Calculated properties

When Li2MnO2 [P-3m1] is calculated with DFT (PBEsol), the lattice parameter a is 3.167 Å, the unit cell dimension c is 5.235 Å, the density is 3.681 g/cm3, the ⟨dNN⟩ is 1.996 Å and the minimum distance between any two atoms is 1.936 Å. In the lab, Li2MnO2 (P-3m1) shows a = 3.195, c = 5.303 Å (diffraction).

When BaSrNb2O6 [I4/mmm] is calculated with DFT (PBEsol), the lattice parameter a is 5.731 Å and the unit cell dimension c is 8.096 Å.

We ran r2SCAN meta-GGA on AlGa2N3 [Imm2] and found that its lattice parameter a is 3.151 Å, its b is 9.452 Å, its unit cell dimension c is 4.451 Å, its density is 5.221 g/cm3, its ⟨dNN⟩ is 1.907 Å and its minimum distance between any two atoms is 1.885 Å.

When rutile CrO2 [P42/mnm, No. 136] is calculated with DFT (PBE), the lattice parameter a is 4.448 Å and the unit cell dimension c is 2.925 Å. As measured, CrO2 (P42/mnm) has a = 4.423, c = 2.917 Å (rutile, diffraction).

We ran r2SCAN meta-GGA on Pt substituting for Ag (site 2 of 2) in 4H-Ag [P63/mmc] (2.78% Pt) and found that its lattice parameter a is 2.885 Å, its unit cell dimension c is 9.565 Å, its mean dopant-site bond length (CN = 12) is 2.883 Å and its relative variation of the volume per atom is -0.657 %.

When Ga replacing Si (GaSi) (site 3 of 4) in HfTiSi4 [Amm2, No. 38] (25% Ga) is calculated with DFT (PBEsol), the lattice parameter a is 3.626 Å, the b is 3.628 Å, the unit cell dimension c is 13.91 Å, the mean dopant-site bond length (CN = 8) is 2.670 Å and the relative variation of the volume per atom is 2.234 %.

When Bi replacing Nb (BiNb) (site 2 of 2) in TaNb3N4 [Imm2, No. 44] (6.67% Bi) is calculated with r2SCAN meta-GGA, the lattice parameter a is 2.984 Å, the b is 11.28 Å, the unit cell dimension c is 5.174 Å, the mean dopant-site bond length (CN = 6) is 2.424 Å and the relative variation of the volume per atom is 2.271 %.

When Fe [Fm-3m, No. 225] is calculated with DFT (PBEsol), the lattice parameter a is 3.405 Å. Experiment gives Fe (Fm-3m) a = 3.591 Å (γ, fcc, 295 K).

We ran r2SCAN meta-GGA on Al5P2As3 [R3m] and found that its lattice parameter a is 3.956 Å, its unit cell dimension c is 48.45 Å, its density is 3.199 g/cm3, its ⟨dNN⟩ is 2.407 Å and its minimum distance between any two atoms is 2.371 Å.

We ran DFT (PBEsol) on fluorite-type SrCl2 [Fm-3m, No. 225] and found that its lattice parameter a is 6.908 Å. Measurements on SrCl2 (Fm-3m) find a = 7 Å (cubic).

We ran DFT (PBEsol) on NbWMoSi6 [Fmm2, No. 42] and found that its lattice parameter a is 4.552 Å, its b is 7.931 Å and its unit cell dimension c is 13.65 Å.

We ran DFT (PBEsol) on Sr replacing Ba (SrBa) in BaPd2PAs [P4mm, No. 99] (16.7% Sr) and found that its lattice parameter a is 4.266 Å, its unit cell dimension c is 5.619 Å, its mean dopant-site bond length (CN = 16) is 3.430 Å and its relative variation of the volume per atom is -1.569 %.

When Rh [Fm-3m] is calculated with DFT (PBE), the lattice parameter a is 3.830 Å, the density is 12.17 g/cm3, the ⟨dNN⟩ is 2.708 Å and the minimum distance between any two atoms is 2.708 Å. When Rh (Fm-3m) is measured, a = 3.804 Å (cF4) and the density is 12.44 g/cm³ (fcc, 293 K).

We ran DFT (PBEsol) on PtPdGeSi [Pmn21, No. 31] and found that its lattice parameter a is 3.563 Å, its b is 5.697 Å and its unit cell dimension c is 6.051 Å.

We ran r2SCAN meta-GGA on S replacing P (SP) (next to 6 Nb) in TaNb3As2P2 [Pmm2, No. 25] (25% S) and found that its lattice parameter a is 3.366 Å, its b is 3.413 Å, its unit cell dimension c is 11.60 Å, its mean dopant-site bond length (CN = 6) is 2.550 Å and its relative variation of the volume per atom is -0.277 %.

We ran DFT (PBEsol) on Ga3SbS4 [I4/mmm] and found that its lattice parameter a is 5.382 Å and its unit cell dimension c is 10.66 Å.

We ran DFT (PBEsol) on AuCu3Sn4 [Cmce] and found that its lattice parameter a is 8.326 Å, its b is 14.54 Å and its unit cell dimension c is 5.142 Å.

When Si substituting for N (next to 3 Al and 1 In) in InAlN2 [Cm] (under +1% of biaxial strain in the (10-10) plane (on the ordered crystal's own axes), 1 in 16) is calculated with DFT (PBEsol), the lattice parameter a is 5.851 Å, the b is 3.340 Å, the unit cell dimension c is 5.503 Å, the mean dopant-site bond length (CN = 4) is 2.414 Å and the relative variation of the volume per atom is 2.932 %.

We ran DFT (PBE) on Cu substituting for Mg (site 1 of 2) in Mg3Zn2O5 [R-3m] (1 in 12) and found that its lattice parameter a is 3.030 Å, its unit cell dimension c is 37.13 Å, its mean dopant-site bond length (CN = 6) is 2.160 Å and its relative variation of the volume per atom is 0.093 %.

We ran DFT (PBEsol) on Ga3Al2As4Sb [Cm] and found that its lattice parameter a is 7.065 Å, its b is 4.082 Å and its unit cell dimension c is 16.86 Å.

We ran DFT (PBE) on MgZnSi2N4 [P21] and found that its lattice parameter a is 5.291 Å, its b is 5.059 Å and its unit cell dimension c is 6.397 Å.

When Al replacing Si (AlSi) (site 1 of 2) in GeSi3O8 [C2, No. 5] (1 in 6) is calculated with r2SCAN meta-GGA, the lattice parameter a is 7.178 Å, the b is 7.176 Å, the unit cell dimension c is 6.948 Å, the mean dopant-site bond length (CN = 4) is 1.732 Å and the relative variation of the volume per atom is 3.795 %.

When Pb2SeTe [P1] is calculated with r2SCAN meta-GGA, the lattice parameter a is 4.495 Å, the b is 7.786 Å and the unit cell dimension c is 11.89 Å.

We ran DFT (PBEsol) on Ge replacing Sb (GeSb) in CuMnSb [I-4m2, No. 119] (1 in 8) and found that its lattice parameter a is 4.230 Å, its unit cell dimension c is 5.845 Å, its mean dopant-site bond length (CN = 4) is 2.497 Å and its relative variation of the volume per atom is -1.975 %.